AgAl3 in C2/m by vdW-DF-cx → average DOS within approximately ±0.2 eV of the Fermi level 0.365 states/eV per atom
Sn2GeSe6, sheet by DFT-PBE → IP 5.86 eV
HfSSe in P3m1, sheet, 2 layers by HSE06@PBE → calculated bandgap energy 1.44 eV
SrSnN2 in P4/nmm, no. 129, point defect Nb_Sn, on 1 of 8 sublattice sites by DFT-PBE → substitution energy E_sub -2.99 eV
A15 Nb3Ir by rev-vdW-DF2 → average DOS within approximately ±0.4 eV of the Fermi level 0.770 states/eV per atom
InS, 2D slab by DFT-PBE → IP 6.36 eV
Janus PtSSe in P3m1, sheet, 3 layers by PBE+D3(BJ) (remark: doubtful) → average DOS within approximately ±0.2 eV of the Fermi level 0.154 states/eV per atom
rutile TiO2 in P4_2/mnm, no. 136 by DFT-PBE (remark: doubtful: it includes the strain energy of another functional's geometry) → ΔE_f -3.00 eV atom⁻¹ [measured: formation enthalpy -943.9 kJ/mol, or -3.261 eV/atom (298 K, CODATA review of thermochemical data)]